DFT results

Calculations on Ta8Al [I4/mmm] with PBE yield a volume of 18.1 Å³ per atom.
Calculations on Hf₂Ga [I4/mcm] with r2SCAN yield a volume of 19.6 Å³ per atom. When it is measured, the volume is 19.74 Å³/atom (diffraction).
With r2SCAN, we obtain for BaCd [Pm-3m] a volume of 38.1 Å³ per atom.
Calculations on 3R-AgScO₂ with r2SCAN+rVV10 yield a volume of 13.6 Å³ per atom.
Calculations on YB₃C₃ [Cmme] with r2SCAN yield a volume of 10.6 Å³ per atom.
Calculations on MgInSbTe [P3m1] with r2SCAN+rVV10 yield a volume of 31.1 Å³ per atom.
Calculations on SrZn3O4 [P63mc] with r2SCAN yield a volume of 13.7 Å³ per atom.
With optB86b-vdW, we obtain for HgCdO2 [C2/m] a volume of 16.2 Å³ per atom. When it is measured, the volume is 15.04 Å³/atom (diffraction).
With r2SCAN, we obtain for BaMgSn₃ [I4mm] a volume of 31.1 Å³ per atom.
Calculations on Ba₂Ca₂Hg [I4/mmm] with r2SCAN yield a volume of 44.7 Å³ per atom.
With r2SCAN, we obtain for NaCdBi [F4̄3m] a volume of 28.8 Å³ per atom.
Calculations on LiLaCd₂ [Fm3̄m] with r2SCAN yield a volume of 25.4 Å³ per atom.
Calculations on Na₄HgP₂ [R3̄m] with r2SCAN+rVV10 yield a volume of 25.7 Å³ per atom. Experimentally, it has a volume of 26.32 Å³/atom (diffraction).
With r2SCAN+rVV10, we obtain for 2H-GaS a volume of 21.5 Å³ per atom. When GaS (P63/mmc) is measured, the volume is 21.57 Å³/atom (diffraction).
Calculations on Lu₄Pt₃Si [Pmn2₁] with r2SCAN yield a volume of 20.8 Å³ per atom.
Calculations on ordered Rb₀.₅Li₀.₅Cl [Cmcm] with r2SCAN+rVV10 yield a volume of 26.0 Å³ per atom.
Calculations on Ca₂CoTaO₆ [C2/m] (non-spin-polarized) with r2SCAN+U yield a volume of 11.1 Å³ per atom.
With r2SCAN, we obtain for TiS₂ [P3̄m1] a volume of 40.1 Å³ per atom. Experiment gives TiS2 (C2/m) a volume of 39.12 Å³/atom (diffraction).
Calculations on KHg₂ScTe₄ [C2/m] with r2SCAN yield a volume of 34.5 Å³ per atom.
Calculations on NaY(IO₃)₄ [Cc] with r2SCAN+rVV10 yield a volume of 14.8 Å³ per atom. Experimentally, NaY(IO3)4 (Cc) has a volume of 15.15 Å³/atom (293 K, diffraction).
Calculations on Li₇NiMo₂O₁₀ [P1̄] with r2SCAN yield a volume of 8.8 Å³ per atom.
Calculations on aeschynite-type CaTa₂O₆ with r2SCAN yield a volume of 12.4 Å³ per atom. When it is measured, the volume is 12.41 Å³/atom (diffraction).
With r2SCAN, we obtain for LiNiAl2 [R-3m] a volume of 12.7 Å³ per atom.
With PBE, we obtain for LiCuAl [P6̄2m] a volume of 14.0 Å³ per atom.